{"formula": "rhombohedral Nb2Co3Ag", "sg": "R-3m", "case": "uniaxially strained by -1% along [1-100]", "xc": "GGA-PBE", "remark": "doubtful", "magnetic moment [μB/atom]": 0.8}
{"formula": "monoclinic TiVO4", "sg": "P2_1/c", "case": "uniaxially strained by -0.8% along [100]", "xc": "GGA-PBE", "magnetic moment [μB/atom]": 0.2}
{"formula": "orthorhombic Pd2NiCd", "sg": "Pmm2", "case": "antiferromagnetic order between adjacent (010) planes", "xc": "LDA", "magnetic moment [μB/atom]": 0.0}
{"formula": "orthorhombic LaMnSi2", "sg": "Cmcm", "case": "+1.2% equibiaxial strain in (100)", "xc": "GGA-PBE", "magnetic moment [μB/atom]": 0.5, "measured": "unstrained LaMnSi2 (Cmcm): saturation moment per atom 0.45 μB (powder, 4.2 K, magnetisation extrapolated to infinite field)"}
{"formula": "tetragonal MnFePt6", "sg": "P4/mmm", "case": "+0.5% equibiaxial strain in (100)", "xc": "GGA-PBEsol", "magnetic moment [μB/atom]": 1.1}
{"formula": "hexagonal Mn3IrAl3Sn", "sg": "P-6m2", "case": "-1.6% equibiaxial strain in (0001)", "xc": "LDA", "magnetic moment [μB/atom]": 0.6}
{"formula": "WC-type vanadium(IV) carbide", "case": "+2% equibiaxial strain in (0001)", "xc": "LDA", "magnetic moment [μB/atom]": 0.0}
{"formula": "hexagonal Gd10RuAl3", "sg": "P6_3/mmc", "xc": "PBE+U", "magnetic moment [μB/atom]": 5.3}
{"formula": "rhombohedral cobalt monoaluminide (CoAl)", "sg": "R-3m", "case": "uniaxially strained by +1.5% along [11-20]", "xc": "LDA", "magnetic moment [μB/atom]": 0.3}
{"formula": "rhombohedral Mn2OSe", "sg": "R-3m", "xc": "GGA-PBE", "magnetic moment [μB/atom]": 2.0}
{"formula": "trigonal MnNbCl6", "sg": "P-31m", "case": "at the lattice parameters of MnNbBr6", "xc": "rev-vdW-DF2", "magnetic moment [μB/atom]": 0.5}
{"formula": "cubic titanium nickelide (TiNi)", "sg": "Pm-3m", "case": "at the lattice parameters of TiPt", "xc": "LDA", "magnetic moment [μB/atom]": 0.0}
{"formula": "trigonal VSnSe4", "sg": "P-3m1", "case": "antiferromagnetic order between adjacent (0001) planes", "xc": "PBE+D3(BJ)", "magnetic moment [μB/atom]": 0.0}
{"formula": "monoclinic FePt3Ni2", "sg": "P2/m", "case": "+0.8% equibiaxial strain in (001)", "xc": "GGA-PBEsol", "magnetic moment [μB/atom]": 0.9}
{"formula": "BaLaFe2O6", "sg": "R32", "xc": "GGA-PBE", "magnetic moment [μB/atom]": 0.7}
{"formula": "monoclinic Nb2MoVO8", "sg": "Pm", "case": "uniaxially strained by +1% along [100]", "xc": "GGA-PBEsol", "magnetic moment [μB/atom]": 0.1}